DFT results

Crystal, Symmetry, Theory, Remark, Calculated energy gap [eV], expt.
Cs4Ag2BiSb (cesium silver bismuth antimonide), Amm2, HSE, -, 1.68, -
AgI4 (silver iodide), P1, HSE, -, 1.70, -
TiPd5Al4 intermetallic, P4/mmm, r²SCAN, -, 0.00, -
Na3Dy3PaS8, R-3m, r²SCAN, 4f levels left out, 0.49, -
BaV13O18 (barium vanadium oxide), P1, HSE, -, 1.31, -
KScBr4 (potassium scandium bromide), C2/c, HSE, -, 4.14, -
K2AuTlO (potassium gold thallium oxide), P2_1/m, HSE, -, 0.37, -
Ag2Se, Pnma, HSE, -, 0.29, Ag2Se (P212121): band gap 0.15 eV
CaMgIr4 intermetallic, F-43m, HSE, -, 0.00, -
Ca5MgSe6 (calcium magnesium selenide), C2/m, HSE, -, 3.08, -
ordered Mg2Ge0.5Si0.5, P4/mmm, HSE, -, 0.44, -
Cd2 La1 O2 Sb2 U1, P4mm, HSE, -, 0.66, -
Eu6 O12 Sb1, R-3, HSE, -, 0.00, -
Y3Ru2Si3 (yttrium ruthenium silicide), Cmcm, r²SCAN, -, 0.00, -
NaMn2Cl6 (sodium manganese chloride), C2/m, HSE, -, 0.46, -
CsLaCuCl5 (cesium lanthanum copper chloride), C2/c, r²SCAN+rVV10, -, 2.52, -
huntite-type YGa3(BO3)4, -, HSE, -, 6.77, -
Cs2CdSnTe4 (cesium cadmium tin telluride), I-42m, r²SCAN+rVV10, -, 1.16, -
U4Al7Si5, I4/mmm, r²SCAN, -, 0.00, -
HgRuBr2F4, C2/m, HSE, -, 2.33, -
EuMn2P2, P-3m1, r²SCAN, -, 0.00, "band gap 0.68 eV (trigonal CaAl2Si2-type, single crystal, 300 K, FTIR transmission)"
Ba1 Ge1 S2, P2_1/c, HSE, -, 2.61, -
LiTlUSe3, Cmcm, HSE, -, 2.14, -
CrZrNbO6 (chromium zirconium niobium oxide), P4_2nm, r²SCAN+U, -, 2.34, -
BaN2F, Pmmn, HSE, -, 0.20, -
AuAs, P42/mmc, HSE, -, 0.00, -
CaPuBr6, R-3, HSE, -, 2.02, -
Na2Mn2Se3 (sodium manganese selenide), C2/c, HSE, -, 2.99, -
CdNiSnO4, Imma, r²SCAN+U, -, 1.08, -
K2C6O4Br2·2H2O, P2_1/c, HSE, -, 2.28, -
Y2CoGa intermetallic, Amm2, r²SCAN, -, 0.00, -
Ag2Sc2ZrS6 (silver scandium zirconium sulfide), P-31m, r²SCAN, -, 1.15, -